We ran r2SCAN+D3(BJ)-ATM+SOC on La substituting for K (19-fold site) in K2Ag8Te3Se3 in Pmm2 (1 in 4) (remark: doubtful: it includes the strain energy of another functional's geometry) and found that its substitution energy is -2.4 eV. We ran r2SCAN meta-GGA on a neutral silver vacancy defect in monoclinic SnCu2Ag in P21/m, No. 11 (32-site supercell) and found that its density of states within about 0.4 eV of the Fermi level is 0.255 states/eV per atom. When Ti in P6/mmm is calculated with DFT (PBEsol), the density of states within about 0.2 eV of the Fermi level is 1.005 states/eV per atom and the mean Fermi velocity is 2.206 10⁵ m/s. When the cubic AlP(110) surface (5.8 Å thin film) is calculated with HSE06 hybrid DFT, the calculated smallest direct gap is 1.195 eV. Experiment gives bulk AlP (F-43m) a smallest direct gap of 3.6 eV (298 K). When α-quartz GeO2 in P3121, No. 152 is calculated with DFT (PBE), the energy of formation is -1.6 eV/atom. When it is measured, the formation enthalpy is -131.7 kcal/mol (quartz type). When a (010) film of SnGa3 (thickness t ≈ 8 Å (ordered-cell indices), Ge substitution at the outermost Sn sites) is calculated with DFT (PBEsol), the work function is 4.5 eV. We ran HSE06@PBE on the GaCsS2-mC16(001) surface (13.8 Å thin film) and found that its electron affinity is 2.3 eV. We ran DFT (PBEsol) on the trigonal SnO2(0001) surface in P3221, No. 154 (6.4 Å thin film) (remark: doubtful: it includes the strain energy of another functional's geometry) and found that its surface energy is 0.6 J/m2. When hexagonal InTi2N in P63/mmc, No. 194 is calculated with DFT-LDA, the density of states within about 0.4 eV of the Fermi level is 0.502 states/eV per atom. We ran r2SCAN meta-GGA on Hf substituting for Na in NaAu2 in Fd-3m (1 in 8) and found that its substitution energy is 1.7 eV. We ran r2SCAN meta-GGA on the (110) surface of AuIn2 in Fm-3m (4.6 Å film) and found that its work function is 4.2 eV. We ran DFT (PBE) on orthorhombic BaPd2SbBi in Pmm2, No. 25 and found that its density of states within about 0.4 eV of the Fermi level is 0.529 states/eV per atom. When a neutral carbon vacancy defect in Zr2CS MAX phase in P63/mmc, No. 194 (32-site supercell) is calculated with r2SCAN meta-GGA, the mean outward shift of the defect site's first shell of neighbours is 0.076 Å and the largest shift of a host atom is 0.077 Å. When orthorhombic CuCo4 in Immm, No. 71 is calculated with PET-OMat-S (machine-learned potential) (remark: without LO-TO splitting), the top optical phonon is 257 cm-1. When monoclinic NiPt3Si4 in Cm, No. 8 is calculated with DFT (PBEsol), the volume is 14 Å³/atom. We ran DFT (PBEsol) on a neutral native nitrogen interstitial in rhombohedral Zr3Si3N8 in R3, No. 146 (28-site supercell) (remark: doubtful) and found that its net spin moment of the cell is 0.180 μB and its largest spin moment on one atom is 0.012 μB. When GeSb2Te4 in C2/m is calculated with DFT (PBE), the density of states within about 0.4 eV of the Fermi level is 0.418 states/eV per atom. We ran PBE+D3(BJ) on the neutral nitrogen interstitial in hcp Al in P63/mmc, No. 194 (supercell size: 36 atoms, reference: pure elements) (remark: doubtful: it includes the strain energy of another functional's geometry) and found that its defect formation energy is -1.2 eV. We ran DFT (PBEsol) on the orthorhombic FeSb2(110) surface in Pnnm, No. 58 (8.6 Å thin film) (remark: doubtful) and found that its density of states within about 0.2 eV of the Fermi level is 1.037 states/eV per atom. We ran PET-OMAD-S (machine-learned potential) on ZrTiSi2 in Pmn21 and found that its shear modulus (Hill average) is 93.12 GPa and its Young's modulus (Hill average) is 229.1 GPa. We ran DFT (PBEsol) on the tetragonal ordered Sn0.5Ge0.5O2(001) surface in P-421m, No. 113 (6.1 Å thin film) and found that its electron affinity is 6.5 eV. We ran PET-MAD-S 1.6 (machine-learned potential) on monoclinic PtPd3Ge2Si2 in Pm, No. 6 and found that its volume is 16 Å³/atom. When trigonal AlGa2AsSb2 in P3m1, No. 156 is calculated with PET-OMAD-S (machine-learned potential), the energy of formation is -0.2 eV/atom. When the cubic InCdNiLi(110) surface in F-43m, No. 216 (6.8 Å thin film) is calculated with PW91, the calculated band gap is 0.0 eV. When Hg substituting for In in In2S3 in R-3c (1 in 12) is calculated with DFT-LDA (remark: doubtful: the moment doesn't fit the electron count, so bands are partly filled on this k-mesh), the net spin moment of the cell is 0.747 μB and the largest spin moment on one atom is 0.065 μB. When a gold dopant on a zinc site in monoclinic ordered Mg0.75Zn0.25O in C2/m, No. 12 (on 1 of 4 sublattice sites) is calculated with r2SCAN meta-GGA, the net spin moment of the cell is 1 μB and the largest spin moment on one atom is 0.510 μB. When a neutral native lutetium interstitial in fluorite-type LuH2 in Fm-3m, No. 225 (24-atom host supercell, Lu-rich regime) is calculated with r2SCAN+rVV10 (remark: doubtful: it includes the strain energy of another functional's geometry), the defect formation energy is 7.0 eV. When a sheet of monoclinic SnSSe in Cm, No. 8 (1 layer thick) is calculated with PET-OMat-S+D3(BJ) (machine-learned potential), the energy of formation is -0.4 eV/atom. When an antimony dopant on a germanium site in orthorhombic Bi2GeO5 in Cmc21, No. 36 (on 1 of 4 sublattice sites) is calculated with HSE06 hybrid DFT, the calculated gap between filled and empty levels is 1.319 eV, the net spin moment of the cell is 1 μB and the largest spin moment on one atom is 0.209 μB. When a lithium dopant on a sodium site in rhombohedral NbNaO3 in R3c, No. 161 (on 1 of 8 sublattice sites) is calculated with HSE06@PBE, the calculated widest gap near the Fermi level is 4.725 eV and the calculated gap between filled and empty levels is 4.725 eV. As measured, undoped NbNaO3 (Pbcm) has a band gap of 3.78 eV (295 K, spectroscopic ellipsometry). We ran HSE06 hybrid DFT on a gold dopant on a zinc site (next to 3 S and 1 Se) in trigonal Zn2CdS2Se in P3m1, No. 156 (on 1 of 8 sublattice sites) (remark: doubtful) and found that its net spin moment of the cell is 0.021 μB and its largest spin moment on one atom is 0.002 μB. When Ge3N4 in I-43d is calculated with PET-OMat-S+D3(BJ) (machine-learned potential), the shear modulus (Hill average) is 96.62 GPa, the Young's modulus (Hill average) is 247.2 GPa, the elastic constant C11 is 259.7 GPa, the elastic constant C12 is 150.1 GPa, the elastic constant C44 is 141.2 GPa and the Poisson's ratio (Hill average) is 0.279. Experiment gives Ge3N4 (Fd-3m) a shear modulus of 188 GPa (laser ultrasonics).